| Formula | Space group | Case | experiment | Theory | Remark | top zone-centre optical mode [cm⁻¹] |
|---|---|---|---|---|---|---|
| Ni3MnS4 | P-43m, No. 215 | -1.5% biaxial strain in the (110) plane | - | PET-OMat-S (machine-learned potential) | without LO-TO splitting | 428 |
| LiBS2 | I-42d, No. 122 | - | - | r²SCAN | without LO-TO splitting | 685 |
| Zn4YMg2 | I4/mmm, No. 139 | - | - | PBEsol | without LO-TO splitting | 398 |
| CO2 | P42/mnm, No. 136 | at 2 GPa | CO2 (alpha-CO2 (cubic), Pa-3): highest zone-centre phonon 2344 cm⁻¹ (film, 65 K, infrared transmission spectroscopy) | SevenNet-0+D3(BJ) (machine-learned potential) | doubtful: it relaxed to a cell whose proportions differ from the given one's by over 8%; without LO-TO splitting | 2327 |
| MoV5 | Cmmm, No. 65 | - | - | PET-OMat-S (machine-learned potential) | without LO-TO splitting | 279 |
| NaLiTa2S4 | P-3m1 | -1% biaxial strain in the (0001) plane | - | PBEsol | without LO-TO splitting | 440 |
| BeO2 | Pa-3, No. 205 | +2% biaxial strain in the (001) plane | - | r²SCAN | without LO-TO splitting | 952 |
| ZnTlAlSeTe3 | P1 | - | - | PBEsol | without LO-TO splitting | 329 |
| Ag2RbCl3 | Immm, No. 71 | - | - | PBEsol | without LO-TO splitting | 234 |
| NiRbSe2 | I-4m2, No. 119 | - | - | PBEsol | without LO-TO splitting | 292 |
| Zr2Cu4Se3S3 | Cm, No. 8 | -4.5% biaxial strain in the (001) plane | - | PET-MAD-S 1.6 (machine-learned potential) | without LO-TO splitting | 357 |
| Au3VSe4 | P-43m | +0.75% biaxial strain in the (110) plane | - | HSE06 | without LO-TO splitting | 299 |
| GeSi10C | P3m1, No. 156 | -3% biaxial strain in the (0001) plane, other dimensions held | - | r²SCAN | without LO-TO splitting | 751 |
| LiRbS | F-43m, No. 216 | - | - | LDA | without LO-TO splitting | 209 |
| In3AlPAs3 | R3m | +1.5% uniaxial strain along [1-100] | - | MACE-MPA-0 (machine-learned potential) | without LO-TO splitting | 329 |
| Pd3Hg2 | C2/m, No. 12 | - | - | r²SCAN | without LO-TO splitting | 165 |
| Na4RaP2 | R-3m | -3% uniaxial strain along [1-100] | - | PET-MAD-S 1.6+D3(BJ) (machine-learned potential) | without LO-TO splitting | 276 |
| Be2SeTe | I-42d | - | - | vdW-DF-cx | without LO-TO splitting | 565 |
| ThOHI | R-3m, No. 166 | - | - | r2SCAN+D4 | without LO-TO splitting | 1224 |
| V4TaZr3Ge4 | I4mm, No. 107 | - | - | r²SCAN | without LO-TO splitting | 321 |
| Zn3Mg2S4Se | Imm2, No. 44 | - | - | PET-OMat-S (machine-learned potential) | without LO-TO splitting | 396 |
| HCdOF | Pnma, No. 62 | - | - | PBEsol | without LO-TO splitting | 3389 |
| RuRb4O4 | C2/m, No. 12 | - | - | PBEsol | without LO-TO splitting | 687 |
| NbTaZr2O8F2 | P2, No. 3 | +2.25% biaxial strain in the (001) plane | - | HSE06 | without LO-TO splitting | 922 |
| GeZr3C3Sn | Pmm2, No. 25 | - | - | r2SCAN+rVV10 | without LO-TO splitting | 664 |
| InGa3AsBi3 | R3m, No. 160 | - | - | PET-OMAD-S (machine-learned potential) | without LO-TO splitting | 230 |
| AlFe8 | I4/mmm, No. 139 | - | - | PBEsol | without LO-TO splitting | 364 |
| Ga4Re3MnSi4 | I4mm, No. 107 | +1.5% uniaxial strain along [110] | - | r²SCAN | without LO-TO splitting | 448 |
| AlGa3P3As | Amm2, No. 38 | - | - | PBEsol | without LO-TO splitting | 433 |
| Al2SiTe | I-42d | - | - | LDA | without LO-TO splitting | 471 |
| Al2GaZr | I4/mmm, No. 139 | - | - | optB88-vdW | without LO-TO splitting | 269 |
| ZnTi2N MAX phase | - | -1.2% uniaxial strain along [1-100] | - | r²SCAN | without LO-TO splitting | 629 |